crystal & space group & system & expt. & functional & remark & result \\
\hline
Hf$_{2}$Ir$_{2}$CoNiAl$_{2}$ & No. 115 & - & - & PET-OMat-S (machine-learned potential) & - & bulk elastic modulus 186 GPa \\
K$_{5}$AuO$_{2}$Te & No. 123 & - & - & r²SCAN & - & mean atomic volume 29.7 Å³ per atom \\
Mo4AsP3 & Pm & - & - & r²SCAN & - & bulk elastic modulus 194 GPa \\
strontium zinc oxide SrZnO$_{2}$ & No. 152 & neutral O-site vacancy (VO), 36-atom simulation cell & SrZnO2 (Pnma): band gap = 3.95 eV (nanostructure, optical absorption edge) & HSE & - & calculated largest energy gap near the Fermi level 2.798 eV; calculated E$_{LUMO}$ − E$_{HOMO}$ 2.798 eV \\
H2V2O5 & C2/m & (100) surface, 6.0 Å film & - & GGA-PBEsol & - & surface energy 0.47 J/m² \\
Fe5GaAl2 & I4/mmm & neutral Fe vacancy (next to 8 Fe), 32-atom cell, from the pure elements & - & BEEF-vdW & doubtful: it includes the strain energy of another functional's geometry & defect formation energy 1.37 eV \\
lithium barium bismuth antimonide Li$_{4}$BaBiSb & No. 10 & - & - & r2SCAN0 & - & calculated band gap 1.75 eV \\
Hf$_{4}$CN(100) slab & No. 109 & 7.5 Å slab & - & BEEF-vdW & - & electron work function 3.71 eV \\
Pd7Au3Zn2 & Fmmm & - & - & r2SCAN+D3(BJ)+SOC & - & DOS near E$_{F}$ (about ±0.4 eV) 0.637 states/eV per atom \\
ZnPSeS$_{2}$ & No. 12 & - & - & HSE06+D3 & - & calculated E$_{g}$^dir 3.188 eV \\
Cs$_{2}$TeCl$_{4}$Br$_{2}$ & No. 139 & neutral Cs-site vacancy (VCs), 36-atom simulation cell & - & HSE & doubtful & net spin magnetization integrated over the cell 1 μB \\
Ca-Pd-Au compound Ca$_{3}$Pd$_{2}$Au$_{7}$ & No. 12 & (100) face, 9.0 Å slab & - & r2SCAN+SOC & - & electron work function 3.92 eV \\
Pb2CdSe2Te & Immm & - & - & optB86b-vdW & - & calculated band gap 0.00 eV \\
UWC2 & Pnma & (001) surface, 16.5 Å film & - & HSE & doubtful: it includes the strain energy of another functional's geometry & surface energy 3.35 J/m² \\
barium silicide BaSi$_{2}$ & No. 212 & Mg-on-Si substitution (MgSi), substituted fraction x = 1/16 & - & optB86b-vdW & - & calculated E$_{LUMO}$ − E$_{HOMO}$ 0.020 eV \\
BiTe$_{2}$Br$_{4}$ & No. 2 & atomically thin sheet, 1-layer-thick film & - & r2SCAN+rVV10 & - & conduction band minimum below the vacuum level 5.79 eV \\
calcium tantalum oxide CaTa$_{3}$O$_{8}$ & No. 8 & - & - & MACE-MPA-0 (machine-learned potential) & - & mean atomic volume 14.8 Å³ per atom \\
chromium palladium arsenide CrPdAs & No. 189 & (10$\bar{1}$0) face, 22.4 Å slab & - & r²SCAN & - & DOS near E$_{F}$ (about ±0.2 eV) 0.263 states/eV per atom; DOS spin polarization near E$_{F}$ 36.55 %; maximum local spin moment 3.768 μB \\
NaPrO2 & I41/amd & (001) surface, 5.4 Å film & - & r²SCAN & - & maximum local spin moment 1.857 μB \\
Hf4GaGeC2 & P-6m2 & (11-20) surface, 8.2 Å film & - & HSE & doubtful: it includes the strain energy of another functional's geometry & surface energy 2.42 J/m² \\
rhombohedral NaN$_{3}$(11$\bar{2}$0) slab & - & 10.9 Å slab & - & GGA-PBEsol & - & surface energy 0.21 J/m² \\
Ir-Pt compound IrPt$_{8}$ & No. 139 & - & - & HSE & - & calculated band gap 0.00 eV \\
scandium bismuth selenide ScBi$_{3}$Se$_{6}$ & No. 11 & - & - & HSE & - & calculated band gap 1.16 eV \\
niobium germanide Nb$_{5}$Ge & No. 65 & (010) face, 13.5 Å slab & - & GGA-PBEsol & - & surface energy 2.76 J/m² \\